Comparing methods with experiment: lattice constant c

### InSe (R3m)
| source | value | notes |
|---|---|---|
| PBE+D3(BJ) | 24.82 Å | calculated |
| experiment | 24.961 Å | gamma polytype, rhombohedral, X-ray diffraction |
| experiment | 25 Å | γ-3R, single crystal, undoped, melt-grown, convergent beam electron diffraction |
| experiment | 24.96 Å | rhombohedral, X-ray diffraction |

### Ba2Ag2CoO2Se2 (I4/mmm)
| source | value | notes |
|---|---|---|
| GGA-PBEsol | 21.06 Å | calculated |
| r2SCAN meta-GGA | 20.8 Å | calculated |
| experiment | 20.019 Å | 298 K, time-of-flight powder neutron diffraction |
| experiment | 20.036 Å | 298 K, powder X-ray diffraction |

### Na3MoCl6 (P-31c)
| source | value | notes |
|---|---|---|
| r2SCAN meta-GGA | 12.28 Å | calculated |
| experiment | 12.253 Å | single crystal, 293 K, single-crystal X-ray diffraction |
| experiment | 12.253 Å | 293 K, diffraction |

### DyCuOSe (P4/nmm)
| source | value | notes |
|---|---|---|
| GGA-PBEsol | 8.574 Å | calculated |
| experiment | 8.753 Å | - |
| experiment | 8.701 Å | powder X-ray diffraction |

### hexagonal BiPO4 (P3121)
| source | value | notes |
|---|---|---|
| r2SCAN meta-GGA | 6.473 Å | calculated |
| experiment | 6.47 Å | hexagonal |

### Fe2B (I4/mcm)
| source | value | notes |
|---|---|---|
| DFT-LDA | 4.043 Å | calculated |
| GGA-PBEsol | 4.157 Å | calculated |
| experiment | 4.248 Å | CuAl2 type |
| experiment | 4.24 Å | CuAl2 type (C16) |
| experiment | 4.249 Å | tetragonal |
| experiment | 4.25 Å | - |

### MgC2 (P42/mnm)
| source | value | notes |
|---|---|---|
| HSE06 hybrid DFT | 4.943 Å | calculated |
| r²SCAN+rVV10 | 4.899 Å | calculated |
| r2SCAN meta-GGA | 4.934 Å | calculated |
| experiment | 5.02 Å | tetragonal |

### TiBr3 (R-3)
| source | value | notes |
|---|---|---|
| r²SCAN+D3(BJ) | 18.61 Å | calculated |
| PBE+D3(BJ) | 18.55 Å | calculated |
| rev-vdW-DF2 | 18.57 Å | calculated |
| experiment | 18.632 Å | α, X-ray diffraction |
| experiment | 18.698 Å | BiI3 type |

### PdSe (P42/m)
| source | value | notes |
|---|---|---|
| GGA-PBE | 7.009 Å | calculated |
| r2SCAN meta-GGA | 6.96 Å | calculated |
| GGA-PBEsol | 6.914 Å | calculated |
| experiment | 6.918 Å | B34, PdS type |
| experiment | 6.91 Å | B34 |

### AuTl2 (I4/mcm)
| source | value | notes |
|---|---|---|
| GGA-PBEsol | 5.631 Å | calculated |
| GGA-PBE | 5.725 Å | calculated |
| r2SCAN meta-GGA | 5.697 Å | calculated |
| experiment | 5.6 Å | diffraction |

### hexagonal Mn5Si3 (P63/mcm)
| source | value | notes |
|---|---|---|
| PBE0 | 4.905 Å | calculated |
| HSE06 hybrid DFT | 4.954 Å | calculated |
| r2SCAN meta-GGA | 4.822 Å | calculated |
| experiment | 4.802 Å | hexagonal D8_8 |
| experiment | 4.81 Å | D8_8 |

### YMn6Sn4Ge2 (P6/mmm)
| source | value | notes |
|---|---|---|
| GGA-PBE | 8.701 Å | calculated |
| experiment | 8.68 Å | 295 K, powder XRD |